Computed values

Q: What does PBE+D3(BJ) give for TiSiS2 in Pmm2 (+0.5% uniaxial strain along [100])?
A: The lattice constant a is 3.278 Å, the lattice constant b is 3.319 Å, the lattice constant c is 6.061 Å, the density is 3.528 g/cm³, the mean distance to the nearest neighbour is 2.446 Å and the shortest distance from Ti to its first shell of neighbours is 2.501 Å.

Task: estimate the PBEsol result for ZnSiO3 (zinc metasilicate) in Ibam (+1.5% biaxial strain in the (001) plane).
Answer: lattice constant a 9.512 Å, lattice constant b 11.11 Å, lattice constant c 5.448 Å, density 3.263 g/cm³, mean distance to the nearest neighbour 1.702 Å and shortest distance from O to its first shell of neighbours 1.641 Å
When unstrained ZnSiO3 (ilmenite, R-3) is measured, the density is 5.253 g/cm³ (X-ray density, powder X-ray diffraction).

Task: estimate the LDA result for BiAlCr2 in P2_1 (+1% biaxial strain in the (001) plane).
Answer: lattice constant a 4.970 Å, lattice constant b 5.105 Å, lattice constant c 4.899 Å, density 9.084 g/cm³, mean distance to the nearest neighbour 2.529 Å and shortest distance from Bi to its first shell of neighbours 2.588 Å

Q: What does PBE give for GeY2S4 in I-4m2?
A: The lattice constant a is 5.502 Å, the lattice constant c is 11.00 Å, the density is 3.778 g/cm³, the mean distance to the nearest neighbour is 2.715 Å, the shortest distance from S to its first shell of neighbours is 2.707 Å and the longest distance from S to its first shell of neighbours is 2.788 Å.

Q: What does r2SCAN give for Al2In4P3Sb3 in Cm (+3.6% uniaxial strain along [100])?
A: The lattice constant a is 16.42 Å, the lattice constant b is 4.256 Å, the lattice constant c is 10.20 Å, the density is 4.708 g/cm³, the mean distance to the nearest neighbour is 2.585 Å and the shortest distance from P to its first shell of neighbours is 2.474 Å.

Task: estimate the PBEsol result for ZnCd2S2Se in P3m1 (+1.5% biaxial strain in the (0001) plane).
Answer: lattice constant a 4.114 Å, lattice constant c 19.98 Å, density 4.915 g/cm³, mean distance to the nearest neighbour 2.483 Å, shortest distance from S to its first shell of neighbours 2.451 Å and longest distance from S to its first shell of neighbours 2.532 Å

Task: estimate the PBEsol result for BiFeI in Pmn2_1 (-2.25% uniaxial strain along [001]).
Answer: lattice constant a 3.766 Å, lattice constant b 5.863 Å, lattice constant c 6.372 Å, density 9.247 g/cm³, mean distance to the nearest neighbour 2.588 Å and shortest distance from Bi to its first shell of neighbours 2.593 Å

Task: estimate the PBE result for NiCoMoSi6 in I4mm (+3% biaxial strain in the (001) plane).
Answer: lattice constant a 3.751 Å, lattice constant c 18.43 Å, density 4.894 g/cm³, mean distance to the nearest neighbour 2.357 Å, shortest distance from Mo to its first shell of neighbours 2.600 Å and longest distance from Mo to its first shell of neighbours 2.647 Å

Q: What does PBEsol give for NiMn in Amm2?
A: The lattice constant a is 4.008 Å, the lattice constant b is 2.507 Å, the lattice constant c is 4.262 Å, the density is 8.812 g/cm³ and the mean distance to the nearest neighbour is 2.459 Å.

Q: What does PBE give for MnCo7 in P4/mmm (+1% biaxial strain in the (110) plane)?
A: The lattice constant a is 5.698 Å, the lattice constant c is 2.818 Å, the density is 8.484 g/cm³, the mean distance to the nearest neighbour is 2.441 Å, the shortest distance from Co to its first shell of neighbours is 2.432 Å and the longest distance from Co to its first shell of neighbours is 2.483 Å.

Q: What does LDA give for Mo2N (dimolybdenum nitride) in R-3m?
A: The lattice constant a is 2.863 Å, the lattice constant c is 14.71 Å, the density is 9.820 g/cm³ and the mean distance to the nearest neighbour is 2.119 Å.
In the lab, Mo2N (cubic, Fm-3m) shows a density of 9.46 g/cm³ (298 K).

Task: estimate the LDA result for SnGe4S2Se3 in R3m (-1% biaxial strain in the (10-10) plane).
Answer: lattice constant a 3.927 Å, lattice constant c 48.22 Å, density 5.575 g/cm³, mean distance to the nearest neighbour 2.613 Å, shortest distance from Sn to its first shell of neighbours 2.710 Å and longest distance from Sn to its first shell of neighbours 2.865 Å

Task: estimate the PBEsol result for CdCaGeP2 in P6_3mc (-2% uniaxial strain along [11-20]).
Answer: lattice constant a 3.958 Å, lattice constant c 16.80 Å, density 4.242 g/cm³, mean distance to the nearest neighbour 2.559 Å, shortest distance from Cd to its first shell of neighbours 2.508 Å and longest distance from Cd to its first shell of neighbours 2.641 Å

Task: estimate the rev-vdW-DF2 result for MnI2 in P-3m1 (at 4 GPa) (remark: not the ground state).
Answer: lattice constant a 3.961 Å, lattice constant c 6.356 Å, density 5.937 g/cm³, mean distance to the nearest neighbour 2.825 Å, shortest distance from I to its first shell of neighbours 2.825 Å and longest distance from I to its first shell of neighbours 2.825 Å
Experimentally, MnI2 (CdI2 type, P-3m1) at ambient pressure has a = 4.146, c = 6.829 Å (298 K) and a density of 4.984 g/cm³ (X-ray lattice constants).

Task: estimate the PBE result for Cr4ScP2 in P4_2/mnm.
Answer: lattice constant a 6.845 Å and lattice constant c 3.851 Å

Task: estimate the PBE result for Hf2CSi in R-3m.
Answer: lattice constant a 3.297 Å, lattice constant c 19.92 Å, density 10.55 g/cm³, mean distance to the nearest neighbour 2.414 Å, shortest distance from Hf to its first shell of neighbours 2.285 Å and longest distance from Hf to its first shell of neighbours 2.285 Å

Q: What does r2SCAN give for lanthanum zirconium oxide pyrochlore?
A: The lattice constant a is 10.81 Å, the density is 6.015 g/cm³, the mean distance to the nearest neighbour is 2.170 Å, the shortest distance from O to its first shell of neighbours is 2.106 Å and the longest distance from O to its first shell of neighbours is 2.341 Å.
Experiment gives it a = 10.793 Å (298 K) and a density of 6.05 g/cm³ (pyrochlore, ceramic, theoretical X-ray density, XRD lattice constant).

Task: estimate the PBE result for matlockite-type BaFI in P4/nmm.
Answer: lattice constant a 4.636 Å, lattice constant c 8.477 Å, density 5.162 g/cm³, mean distance to the nearest neighbour 3.009 Å, shortest distance from Ba to its first shell of neighbours 2.708 Å and longest distance from Ba to its first shell of neighbours 2.708 Å
Experiment gives it a = 4.66 Å (PbFCl type). Experiment gives BaFI (P4/nmm) a density of 5.45 g/cm³ (Eu-doped).

Q: What does r2SCAN give for MoWO6 in P4/mmm (at 3 GPa)?
A: The lattice constant a is 3.778 Å, the lattice constant c is 7.556 Å, the density is 5.786 g/cm³, the mean distance to the nearest neighbour is 1.888 Å, the shortest distance from W to its first shell of neighbours is 1.889 Å and the longest distance from W to its first shell of neighbours is 1.891 Å.

Q: What does PBEsol give for thortveitite-type In2Ge2O7 in C2/m (-1.2% uniaxial strain along [001])?
A: The lattice constant a is 6.674 Å, the lattice constant b is 8.914 Å, the lattice constant c is 4.901 Å, the density is 5.670 g/cm³, the mean distance to the nearest neighbour is 1.822 Å and the shortest distance from In to its first shell of neighbours is 2.126 Å.
When In2Ge2O7 (C2/m) is measured, a = 6.647, b = 8.773, c = 4.918 Å (300 K, X-ray diffraction, on the paper's own axes).

Q: What does PBE give for Ga (elemental gallium) in Cmce (+3.6% biaxial strain in the (100) plane)?
A: The lattice constant a is 4.451 Å, the lattice constant b is 8.037 Å, the lattice constant c is 4.740 Å, the density is 5.462 g/cm³, the mean distance to the nearest neighbour is 2.593 Å and the shortest distance from Ga to its first shell of neighbours is 2.593 Å.
Experiment gives Ga (A11, Cmce) a = 4.52 Å (293 K, on the paper's own axes). Experiment gives unstrained Ga (face-centred orthorhombic, Cmce) a density of 5.91 g/cm³ (293 K).

Q: What does PBE+D3(BJ) give for Ga2TeSe in P6_3mc (-3% biaxial strain in the (0001) plane)?
A: The lattice constant a is 3.816 Å, the lattice constant c is 16.52 Å, the density is 5.516 g/cm³, the mean distance to the nearest neighbour is 2.493 Å, the shortest distance from Se to its first shell of neighbours is 2.493 Å and the longest distance from Se to its first shell of neighbours is 2.493 Å.

Task: estimate the PBE+D3(BJ) result for CuI2 (copper diiodide) in P4/mmm.
Answer: lattice constant a 5.187 Å, lattice constant c 4.169 Å, density 4.699 g/cm³ and mean distance to the nearest neighbour 2.593 Å

Q: What does PBEsol give for Zn7MgO8 in Amm2?
A: The lattice constant a is 3.224 Å, the lattice constant b is 12.87 Å, the lattice constant c is 9.081 Å, the density is 5.375 g/cm³ and the mean distance to the nearest neighbour is 1.967 Å.

Q: What does PBE give for Pb5SSeTe3 in I4mm (-0.8% uniaxial strain along [001])?
A: The lattice constant a is 4.538 Å, the lattice constant c is 31.69 Å, the density is 7.786 g/cm³, the mean distance to the nearest neighbour is 3.082 Å, the shortest distance from Se to its first shell of neighbours is 2.980 Å and the longest distance from Se to its first shell of neighbours is 3.210 Å.

Q: What does PBE+D3(BJ) give for MoTeSe in R3m (+3% biaxial strain in the (0001) plane)?
A: The lattice constant a is 3.490 Å, the lattice constant c is 19.21 Å, the density is 7.440 g/cm³, the mean distance to the nearest neighbour is 2.614 Å, the shortest distance from Se to its first shell of neighbours is 2.560 Å and the longest distance from Se to its first shell of neighbours is 2.560 Å.

Task: estimate the PBEsol result for chalcopyrite AISe (at 1.5 GPa).
Answer: lattice constant a 6.011 Å, lattice constant c 11.75 Å, density 5.953 g/cm³ and mean distance to the nearest neighbour 2.582 Å
Experimentally, AgInSe2 (chalcopyrite, I-42d) at ambient pressure has a = 6.091, c = 11.712 Å and a density of 5.81 g/cm³ (X-ray).

Task: estimate the PBE result for Re2CrZr2B6 in C2/c.
Answer: lattice constant a 6.637 Å, lattice constant b 10.24 Å, lattice constant c 7.175 Å and β of the conventional cell 91.20 °

Q: What does PBEsol give for Al2SbP in R3m (Pm order with 50% unlike pairs)?
A: The lattice constant a is 4.115 Å, the lattice constant c is 20.13 Å, the density is 3.484 g/cm³ and the mean distance to the nearest neighbour is 2.450 Å.

Q: What does PBEsol give for TiCaB4C4 in P4/m?
A: The lattice constant a is 5.283 Å, the lattice constant c is 3.249 Å, the density is 3.282 g/cm³ and the mean distance to the nearest neighbour is 1.714 Å.

Task: estimate the PBE result for Mo3Hf3CN5 in P3m1.
Answer: lattice constant a 3.169 Å, lattice constant c 15.25 Å, density 11.34 g/cm³ and mean distance to the nearest neighbour 2.189 Å

Task: estimate the PBEsol result for PbAl2ZrO6 in P4/mmm (at 8 GPa).
Answer: lattice constant a 3.652 Å, lattice constant c 7.371 Å, density 7.574 g/cm³, mean distance to the nearest neighbour 1.968 Å, shortest distance from Pb to its first shell of neighbours 2.582 Å and longest distance from Pb to its first shell of neighbours 2.784 Å